Task: estimate the r²SCAN result for Fe₂CoAlC (space group P4/mmm).
Answer: plasma frequency 2.54 eV, rms Fermi velocity 2.12 ×10⁵ m/s, resistivity times mean free path 17.4 ×10⁻¹⁶ Ω m², lowest plasma frequency 2.15 eV, highest plasma frequency 2.71 eV and resistivity times mean free path along best axis 15.5 ×10⁻¹⁶ Ω m²

Q: What does r²SCAN+rVV10 give for Ba₃PI₂ (space group C2/m)?
A: The plasma frequency is 2.71 eV, the rms Fermi velocity is 5.21 ×10⁵ m/s, the resistivity times mean free path is 35.9 ×10⁻¹⁶ Ω m², the lowest plasma frequency is 2.44 eV, the highest plasma frequency is 2.87 eV and the resistivity times mean free path along best axis is 32.1 ×10⁻¹⁶ Ω m².

Q: What does r²SCAN give for La₂VRh₃As₄ (space group P-4m2)?
A: The plasma frequency is 3.11 eV, the rms Fermi velocity is 4.26 ×10⁵ m/s, the resistivity times mean free path is 23.8 ×10⁻¹⁶ Ω m², the lowest plasma frequency is 1.48 eV, the highest plasma frequency is 3.66 eV and the resistivity times mean free path along best axis is 17.7 ×10⁻¹⁶ Ω m².

Task: estimate the r²SCAN result for Pd₂PtSn₈ (space group P-1).
Answer: plasma frequency 3.79 eV, rms Fermi velocity 5.42 ×10⁵ m/s, resistivity times mean free path 20.2 ×10⁻¹⁶ Ω m², lowest plasma frequency 3.37 eV, highest plasma frequency 4.10 eV and resistivity times mean free path along best axis 17.6 ×10⁻¹⁶ Ω m²

Task: estimate the r²SCAN result for Zr4IrGa (space group P4/mcc).
Answer: plasma frequency 2.34 eV, rms Fermi velocity 2.01 ×10⁵ m/s, resistivity times mean free path 20.7 ×10⁻¹⁶ Ω m², lowest plasma frequency 2.29 eV, highest plasma frequency 2.46 eV and resistivity times mean free path along best axis 19.7 ×10⁻¹⁶ Ω m²

Q: What does r²SCAN give for SrMg₉Zn₂ (space group I4₁/amd)?
A: The plasma frequency is 3.26 eV, the rms Fermi velocity is 5.12 ×10⁵ m/s, the resistivity times mean free path is 26.3 ×10⁻¹⁶ Ω m², the lowest plasma frequency is 2.98 eV, the highest plasma frequency is 3.39 eV and the resistivity times mean free path along best axis is 25.5 ×10⁻¹⁶ Ω m².

Q: What does r²SCAN give for Ti4TaNi5Sn5 (space group R3m)?
A: The plasma frequency is 1.82 eV, the rms Fermi velocity is 2.72 ×10⁵ m/s, the resistivity times mean free path is 40.9 ×10⁻¹⁶ Ω m², the lowest plasma frequency is 1.29 eV, the highest plasma frequency is 2.03 eV and the resistivity times mean free path along best axis is 33.0 ×10⁻¹⁶ Ω m².

Q: What does r²SCAN give for Ta5NiRu6 (space group Immm)?
A: The plasma frequency is 2.67 eV, the rms Fermi velocity is 2.80 ×10⁵ m/s, the resistivity times mean free path is 21.1 ×10⁻¹⁶ Ω m², the lowest plasma frequency is 2.19 eV, the highest plasma frequency is 3.34 eV and the resistivity times mean free path along best axis is 12.3 ×10⁻¹⁶ Ω m².

Task: estimate the r²SCAN result for YIr₂PdB (space group P4/mmm).
Answer: plasma frequency 2.63 eV, rms Fermi velocity 4.94 ×10⁵ m/s, resistivity times mean free path 38.9 ×10⁻¹⁶ Ω m², lowest plasma frequency 2.38 eV, highest plasma frequency 3.06 eV and resistivity times mean free path along best axis 25.1 ×10⁻¹⁶ Ω m²

Q: What does r²SCAN give for EuB₆ (space group Pm-3m)?
A: The plasma frequency is 1.69 eV, the rms Fermi velocity is 2.06 ×10⁵ m/s and the resistivity times mean free path is 48.2 ×10⁻¹⁶ Ω m².
When it is measured, the plasma energy is 0.255 eV (single crystal, 20 K, optical reflectivity).

Task: estimate the r²SCAN result for Sc₂Ga₃Si₂ (space group C2/m).
Answer: plasma frequency 4.52 eV, rms Fermi velocity 6.99 ×10⁵ m/s, resistivity times mean free path 17.9 ×10⁻¹⁶ Ω m², lowest plasma frequency 4.21 eV, highest plasma frequency 4.78 eV and resistivity times mean free path along best axis 16.1 ×10⁻¹⁶ Ω m²

Q: What does r²SCAN give for FeIr₂Al₈ (space group Immm)?
A: The plasma frequency is 2.95 eV, the rms Fermi velocity is 5.39 ×10⁵ m/s, the resistivity times mean free path is 32.7 ×10⁻¹⁶ Ω m², the lowest plasma frequency is 2.28 eV, the highest plasma frequency is 3.90 eV and the resistivity times mean free path along best axis is 20.0 ×10⁻¹⁶ Ω m².

Task: estimate the r²SCAN result for Ba2Ag3ZnGa4 (space group P-4m2).
Answer: plasma frequency 4.37 eV, rms Fermi velocity 5.36 ×10⁵ m/s, resistivity times mean free path 15.3 ×10⁻¹⁶ Ω m², lowest plasma frequency 3.04 eV, highest plasma frequency 4.90 eV and resistivity times mean free path along best axis 11.8 ×10⁻¹⁶ Ω m²

Q: What does r²SCAN give for MgZr₂Co₂ (space group P4/mbm)?
A: The plasma frequency is 2.39 eV, the rms Fermi velocity is 1.98 ×10⁵ m/s, the resistivity times mean free path is 18.6 ×10⁻¹⁶ Ω m², the lowest plasma frequency is 2.26 eV, the highest plasma frequency is 2.46 eV and the resistivity times mean free path along best axis is 17.6 ×10⁻¹⁶ Ω m².

Task: estimate the r²SCAN result for DyFeB₄ (space group Pbam).
Answer: plasma frequency 2.13 eV, rms Fermi velocity 2.85 ×10⁵ m/s, resistivity times mean free path 33.5 ×10⁻¹⁶ Ω m², lowest plasma frequency 1.75 eV, highest plasma frequency 2.44 eV and resistivity times mean free path along best axis 27.7 ×10⁻¹⁶ Ω m²

Task: estimate the r²SCAN result for Zr6NiP2 (space group P-62m).
Answer: plasma frequency 3.12 eV, rms Fermi velocity 3.10 ×10⁵ m/s, resistivity times mean free path 16.3 ×10⁻¹⁶ Ω m², lowest plasma frequency 2.21 eV, highest plasma frequency 4.40 eV and resistivity times mean free path along best axis 8.39 ×10⁻¹⁶ Ω m²

Task: estimate the r²SCAN result for TiNiPd2 (space group P4/mmm).
Answer: plasma frequency 2.63 eV, rms Fermi velocity 3.77 ×10⁵ m/s, resistivity times mean free path 33.6 ×10⁻¹⁶ Ω m², lowest plasma frequency 2.59 eV, highest plasma frequency 2.65 eV and resistivity times mean free path along best axis 33.1 ×10⁻¹⁶ Ω m²

Q: What does r²SCAN give for Sc2AgAu (space group Fm-3m)?
A: The plasma frequency is 4.85 eV, the rms Fermi velocity is 5.35 ×10⁵ m/s and the resistivity times mean free path is 11.5 ×10⁻¹⁶ Ω m².

Q: What does r²SCAN+rVV10 give for NiCoTe₂ (space group Ibam)?
A: The plasma frequency is 2.60 eV, the rms Fermi velocity is 3.38 ×10⁵ m/s, the resistivity times mean free path is 26.4 ×10⁻¹⁶ Ω m², the lowest plasma frequency is 1.59 eV, the highest plasma frequency is 3.10 eV and the resistivity times mean free path along best axis is 19.3 ×10⁻¹⁶ Ω m².

Q: What does r²SCAN give for Tb₂CoGe₂ (space group C2/m)?
A: The plasma frequency is 1.86 eV, the rms Fermi velocity is 2.36 ×10⁵ m/s, the resistivity times mean free path is 36.2 ×10⁻¹⁶ Ω m², the lowest plasma frequency is 1.70 eV, the highest plasma frequency is 2.09 eV and the resistivity times mean free path along best axis is 28.3 ×10⁻¹⁶ Ω m².

Task: estimate the r²SCAN result for YRh₄Sn₆ (space group I-42m).
Answer: plasma frequency 3.00 eV, rms Fermi velocity 3.97 ×10⁵ m/s, resistivity times mean free path 23.9 ×10⁻¹⁶ Ω m², lowest plasma frequency 2.50 eV, highest plasma frequency 3.22 eV and resistivity times mean free path along best axis 21.2 ×10⁻¹⁶ Ω m²

Q: What does r²SCAN give for Y₂RuZn₂ (space group C2/m)?
A: The plasma frequency is 3.14 eV, the rms Fermi velocity is 3.33 ×10⁵ m/s, the resistivity times mean free path is 17.8 ×10⁻¹⁶ Ω m², the lowest plasma frequency is 2.55 eV, the highest plasma frequency is 3.82 eV and the resistivity times mean free path along best axis is 12.6 ×10⁻¹⁶ Ω m².

Q: What does r²SCAN give for Y3Pt4Si4 (space group Immm)?
A: The plasma frequency is 2.93 eV, the rms Fermi velocity is 4.28 ×10⁵ m/s, the resistivity times mean free path is 26.9 ×10⁻¹⁶ Ω m², the lowest plasma frequency is 2.15 eV, the highest plasma frequency is 3.54 eV and the resistivity times mean free path along best axis is 20.5 ×10⁻¹⁶ Ω m².

Q: What does r²SCAN give for YMgSi₃ (space group Cmcm)?
A: The plasma frequency is 4.46 eV, the rms Fermi velocity is 6.12 ×10⁵ m/s, the resistivity times mean free path is 16.4 ×10⁻¹⁶ Ω m², the lowest plasma frequency is 4.05 eV, the highest plasma frequency is 4.83 eV and the resistivity times mean free path along best axis is 14.4 ×10⁻¹⁶ Ω m².